Calculated properties

VPt (P4/nmm) was studied in PET-OMAD-S (machine-learned potential), where its volume equals 14.1 Å³/atom. In the lab, VPt (P4/mmm) shows a volume of 14.08 Å³/atom (diffraction).

La6SbAs2Te3 (C2/m) was studied in DFT (r2SCAN), where its volume equals 32.8 Å³/atom.

Within hybrid DFT (HSE06), MoNi₅ (P1̄) is found to have a volume of 11.1 Å³/atom.

InSbS₃ (C2/m) ((100)-plane biaxial strain: -0.5%) was studied in HSE06+D3(BJ), where its volume equals 23.0 Å³/atom.

Within DFT (PBEsol), ordered In₀.₅Al₀.₅N (P3m1) (-1.5% [0001] uniaxial strain) is found to have a volume of 12.8 Å³/atom.

Within DFT (r2SCAN), CdAl₄P₄Se (R3m) is found to have a volume of 21.8 Å³/atom.

TiMo2RuN4 (P-3m1) was studied in r2SCAN+SOC, where its volume equals 9.9 Å³/atom.

RuRhPtAl3 (Amm2) (+1.5% biaxial strain in the (001) plane) was studied in HSE12, where its volume equals 13.6 Å³/atom.

Within HISS, K₂Li₄PSb (Pmm2) is found to have a volume of 24.6 Å³/atom.

Within vdW-DF2, CsKRb₂Mg₄Bi₄ (I4mm) is found to have a volume of 38.8 Å³/atom.

HgZnSi₂Bi₄ (I4̄) was studied in DFT (PBEsol), where its volume equals 31.7 Å³/atom.

Ca2AgAl7 (P-4m2) was studied in DFT (r2SCAN), where its volume equals 20.7 Å³/atom.

Within DFT (PBEsol), CaRu₂P₂ (I4/mmm) is found to have a volume of 15.7 Å³/atom.

Within PET-MAD-S 1.6 (machine-learned potential), BaScCuSe₃ (Cmcm) is found to have a volume of 24.2 Å³/atom.

Within rev-vdW-DF2, molybdenum(IV) telluride (P6̄m2) ((0001)-plane biaxial strain: +1%) is found to have a volume of 28.8 Å³/atom. When unstrained MoTe2 (P63/mmc) is measured, the volume is 24.96 Å³/atom (diffraction).

Within MACE-MPA-0+D3(BJ) (machine-learned potential), Sr₃Bi₂Se₆ (R3̄m) (-1% [11̄00] uniaxial strain) is found to have a volume of 29.2 Å³/atom.

ordered BeTe₀.₇₅Se₀.₂₅ (Amm2) ((010)-plane biaxial strain: +1%) was studied in DFT (PBEsol), where its volume equals 21.9 Å³/atom.

Within DFT (r2SCAN), Cu₃AsSeS₃ (R3m) is found to have a volume of 19.0 Å³/atom.

Within BEEF-vdW, Cu₄ZnAl (C2/m) ((100)-plane biaxial strain: -0.75%) is found to have a volume of 12.9 Å³/atom.

Within hybrid DFT (HSE06), CsCl-type potassium hydride ((001)-plane biaxial strain: -2.4%) is found to have a volume of 18.6 Å³/atom. As measured, unstrained KH (Fm-3m) has a volume of 23.15 Å³/atom (diffraction).

Within r2SCAN+SOC, In4AlP4As (I-4m2) (at 1 GPa) is found to have a volume of 24.7 Å³/atom.

Within DFT (PBEsol), Na2LaBiSe4 (P2/m) is found to have a volume of 27.0 Å³/atom.

CdHgSeTe (Pmm2) was studied in PBEsol+D3(BJ), where its volume equals 30.3 Å³/atom.

ordered Nb₀.₂₅Ta₀.₇₅ (Immm) (under 8 GPa) was studied in DFT (r2SCAN), where its volume equals 17.4 Å³/atom.

KNa₂Hg₃SbP (R3m) was studied in BEEF-vdW, where its volume equals 32.3 Å³/atom.

Ta₁₀CoCu (C2/m) was studied in EAM (force field), where its volume equals 17.0 Å³/atom.

Within DFT (PBEsol), Ca₃Al₂As₄ (C2/c) ((010)-plane biaxial strain: +2.4%) is found to have a volume of 24.5 Å³/atom.

CsNa₂BN₂ (I4/mmm) was studied in MS1, where its volume equals 16.8 Å³/atom.

Mn₄AlC (I422) was studied in DFT (PBEsol), where its volume equals 9.8 Å³/atom.

Within DFT (r2SCAN), strontium aluminosilicate (P3̄) is found to have a volume of 13.7 Å³/atom.

Within hybrid DFT (HSE06), Mg₂ScPd₃ (P4/mmm) (-1.5% [110] uniaxial strain) is found to have a volume of 16.5 Å³/atom.

Hf₄PdAg (Cmmm) was studied in DFT (r2SCAN), where its volume equals 19.8 Å³/atom.